{"formula": "tetragonal Mn5ZnGa4", "sg": "P4/mmm", "case": "+0.8% biaxial strain in the (001) plane", "xc": "SOGGA11", "theoretical band gap [eV]": 0.0}
{"formula": "hexagonal LaFe2Ge", "sg": "P63/mmc", "xc": "DFT (PBEsol)", "formation enthalpy [eV per atom]": -0.3}
{"formula": "tetragonal Cr3Pt4", "sg": "I4/mmm", "case": "on the lattice of Cr3Rh4", "xc": "r2SCAN-L", "near-Fermi-level density of states (DOS, window half-width ≈ 0.2 eV) [states/eV per atom]": 1.177}
{"formula": "orthorhombic CoSbTe", "sg": "Pmn21", "xc": "OFR2", "optical reflectance for 589 nm light [%]": 54.03, "589 nm refractive index": 4.799, "optical constant k at λ = 589 nm": 2.851, "193 nm refractive index": 1.302, "optical constant k at λ = 193 nm": 2.088}
{"formula": "monoclinic In3Al2PSb4", "sg": "Cm", "case": "+4.5% shear strain between [010] and [001]", "xc": "DFT (PBEsol)", "E_strained − E_unstrained [meV atom⁻¹]": 4.340, "σ_shear [GPa]": 1.027}
{"formula": "monoclinic FeCl2", "sg": "P21", "xc": "HSE06 hybrid DFT", "remark": "not the ground state", "net magnetic moment μ [μB per atom]": 0.0, "experiment": "FeCl2 (R-3m): saturation moment per atom = 1.467 μB (single crystal, in a saturating field, 4.2 K, saturation magnetisation above the metamagnetic transition)"}
{"formula": "trigonal Mo2Ge", "sg": "P-31m", "xc": "LAK", "near-Fermi-level density of states (DOS, window half-width ≈ 0.2 eV) [states/eV per atom]": 0.460}
{"formula": "orthorhombic TiTa3B4", "sg": "Pmm2", "case": "-1.2% uniaxial strain along [001]", "xc": "PET-OMat-S (machine-learned potential)", "cell volume per atom [Å³/atom]": 11}
{"formula": "cubic Cr2AuSe4", "sg": "Fd-3m", "case": "spins up-up-down-down", "xc": "r2SCAN meta-GGA", "largest atomic spin magnetic moment [Bohr magnetons]": 2.810, "energy relative to the ferromagnetically initialized state [meV per Cr atom]": 98.78}
{"formula": "Ag3AlS4", "sg": "I-42m", "xc": "r2SCAN meta-GGA", "cell volume per atom [Å³/atom]": 22}
{"formula": "tetragonal Ca2SnPbAsP", "sg": "P4mm", "case": "+3% biaxial strain in the (001) plane, other dimensions held", "xc": "r2SCAN meta-GGA", "average nearest-neighbour interatomic distance [Å]": 2.683, "minimum distance from As to its nearest neighbors [Å]": 2.653, "largest As–ligand distance in the first coordination shell [Å]": 3.101}
{"formula": "tetragonal K2Na2PoS", "sg": "P4/nmm", "xc": "HSE06 hybrid DFT", "remark": "without LO-TO splitting", "highest phonon wavenumber at q = 0 (without LO–TO splitting) [cm^-1]": 236}
{"formula": "Co4AuSn5", "sg": "P4/mmm", "case": "on the lattice of Co4AuGa5", "xc": "MS-PBEl", "net magnetic moment μ [μB per atom]": 0.1}
{"formula": "orthorhombic Ag2PbSSe2", "sg": "Cmc21", "xc": "PET-OMAD-S (machine-learned potential)", "formation enthalpy [eV per atom]": -0.1}
{"formula": "triclinic C5H10N2NiO8", "sg": "P-1", "xc": "HSE06 hybrid DFT", "largest atomic spin magnetic moment [Bohr magnetons]": 1.764}
{"formula": "trigonal Cd2HgSe3", "sg": "P3m1", "case": "on the lattice of Cd2HgS3", "xc": "r2SCAN+D4", "theoretical band gap [eV]": 0.5}
{"formula": "monoclinic Ag2YGaGeO6", "sg": "C2", "xc": "DFT (PBEsol)", "cell volume per atom [Å³/atom]": 14}
{"formula": "CaMn2O3", "sg": "Cmmm", "xc": "r2SCAN meta-GGA", "net magnetic moment μ [μB per atom]": 1.3}
{"formula": "monoclinic WNb2Ge2Si4", "sg": "C2/m", "xc": "DFT (PBEsol)", "cell volume per atom [Å³/atom]": 15}
{"formula": "rhombohedral Al7P2As3Bi2", "sg": "R3m", "case": "+1.6% biaxial strain in the (0001) plane", "xc": "r2SCAN meta-GGA", "theoretical direct band gap [eV]": 0.172}
{"formula": "cubic Ru2FeAl", "sg": "Fm-3m", "xc": "DFT (PBEsol)", "remark": "not the ground state", "cell volume per atom [Å³/atom]": 13}
{"formula": "monoclinic BaZrSnO5", "sg": "C2/c", "xc": "N12-SX", "theoretical direct band gap [eV]": 4.337, "median energy of optical transitions [eV]": 10.48}
{"formula": "monoclinic Zr2TaS6", "sg": "C2/m", "xc": "TM", "near-Fermi-level density of states (DOS, window half-width ≈ 0.2 eV) [states/eV per atom]": 0.342}
{"formula": "orthorhombic PdAuIn", "sg": "Imma", "xc": "PET-OMat-S (machine-learned potential)", "bulk modulus B [GPa]": 89}